GLLB-SC gives tetragonal BaO₆PbZr₂ (space group No. 123) (-1% uniaxial deformation along [100]) a computed E_g of 6.00 eV.
HSE06@PBE predicts that tetragonal C₅PbSi₄ (space group No. 82) has a computed E_g of 2.77 eV.
DFT-PBEsol gives cubic As₄Cu₁₂S₁₃ (space group No. 217) (ε_biax = +1% in the (001) plane) a computed E_g of 0.00 eV. In experiments on As4Cu12S13 (I-43m), the band gap is 1.75 eV (nanostructure).
HSE06@PBE predicts that trigonal Al₃AsP₂ (space group No. 156) (applied [112̄0]–[11̄00] shear of +1.12%) has a computed E_g of 1.96 eV.
DFT-PBEsol predicts that Co3Fe (space group R-3m) has a computed E_g of 0.00 eV.
GW (G₀W₀@PBE) gives trigonal Pt₂S₆Sn (space group No. 162) (ε_biax = -1% in the (0001) plane) a computed E_g of 1.78 eV.
revTPSS gives Ta3NbC4 (space group Cmmm) (-1% uniaxial strain along [010]) a computed E_g of 0.00 eV.
DFT-PBEsol predicts that rhombohedral ordered InGa₀.₅Al₀.₅Se₃ (space group No. 146) has a computed E_g of 0.00 eV.
SCAN predicts that hexagonal C₄SiTi₆V (space group No. 187) has a computed E_g of 0.00 eV.
DFT-r2SCAN predicts that cubic CaFeH₆Mg (space group No. 216) (ε_biax = +1.5% in the (110) plane) has a computed E_g of 2.13 eV.
PBE0@PBE predicts that orthorhombic iridium sesquiselenide (Ir₂Se₃) (space group No. 60) has a computed E_g of 1.49 eV.
GW (G₀W₀@LDA) gives 1T-hafnium(IV) sulfide (space group No. 164) (ε_biax = +2.4% in the (0001) plane, all other strains zero) a computed E_g of 2.05 eV. Experiment gives unstrained HfS2 (CdI2-type layered hexagonal, P-3m1) a band gap of 2.01 eV (single crystal, 300 K, optical absorption).
DFT-HSE06 predicts that monoclinic ordered In₀.₄Ga₀.₄Al₀.₂P (space group No. 5) (ordered variant in C2) has a computed E_g of 2.18 eV.
HSE06@PBE predicts that rhombohedral AlGaO₃ (space group No. 161) (at 2.5 GPa) has a computed E_g of 5.83 eV. Experiment gives AlGaO3 (alloy, R-3c) a band gap of 6.45 eV (film, XPS energy-loss onset).
PBE0@PBE gives orthorhombic ordered InOCl₀.₅Br₀.₅ (space group No. 25) (applied [100]–[001] shear of +1.5%) a computed E_g of 3.89 eV.
DFT-r2SCAN predicts that hexagonal Mn₅Si₃ (space group No. 193) has a computed E_g of 0.00 eV. Measurements on Mn5Si3 (P63/mcm) find a band gap of 0 eV (metallic, no gap).
DFT-r2SCAN predicts that LaHfNO2 (space group Pmma) (on the lattice of LaTiNO2) has a computed E_g of 1.68 eV. As measured, unstrained LaHfNO2 (Pnma) has a band gap of 3.35 eV.
PBE0 predicts that rhombohedral N₅Sc₄Y (space group No. 166) (remark: doubtful: the step to a band edge, which was taken from another method's bands, may not hold here) has a computed E_g of 1.45 eV.
DFT (LDA) gives InAlAsSb (space group P3m1) (remark: doubtful: the gap is so narrow that the bands may be crossed or inverted) a computed E_g of 0.05 eV.
GFN1-xTB (tight binding) predicts that an ultrathin sheet of SSeW (biaxial in-plane strain ε = +2%) has a computed E_g of 1.69 eV.
rev-vdW-DF2 predicts that cubic AgBaF₃ (space group No. 221) has a computed E_g of 0.24 eV.
rSCAN gives an ultrathin sheet of Nb₃Se₄ (same cell size and shape as Bi₃Se₄) a computed E_g of 0.00 eV.
DFT-PBE predicts that monoclinic CoMn₂Ni (space group No. 10) has a computed E_g of 0.00 eV.
DFT-PBEsol gives scheelite-type potassium tetraoxoruthenate(VII) (ε_biax = +3% in the (110) plane) a computed E_g of 0.00 eV.
DFT-HSE06 gives monoclinic Cu₃O₄Zr (space group No. 10) (at 1.5 GPa) a computed E_g of 1.84 eV.
rev-vdW-DF2 gives SnZnO2 (space group P4/nmm) a computed E_g of 0.00 eV.
HSE06@PBE gives orthorhombic AsO₆Pb₂Ta (space group No. 38) (same cell size and shape as Pb₂SbTaO₆) a computed E_g of 1.94 eV.
DFT-PBE gives wurtzite MgO (space group P63mc) (-2.4% uniaxial strain along [1-100]) a computed E_g of 3.51 eV. When unstrained MgO (Fm-3m) is measured, the band gap is 7.7 eV (approximate).
DFT (LDA) gives trigonal Hf₂S₃Se₃Ta (space group No. 156) (ε_biax = -3.6% in the (0001) plane) a computed E_g of 0.00 eV.
DFT-PBE gives tetragonal Li₂O₇SrTa₂ (space group No. 139) a computed E_g of 2.24 eV. Experiment gives Li2O7SrTa2 (I4/mmm) a band gap of 3.9 eV (powder, diffuse reflectance).
HSE03 predicts that rhombohedral BiSbTe₃ (space group No. 160) (applied [112̄0]–[11̄00] shear of +3%) has a computed E_g of 0.21 eV.
vdW-DF-C09 gives LiLaCdP2 (space group Pmmm) (at 5 GPa) a computed E_g of 0.00 eV.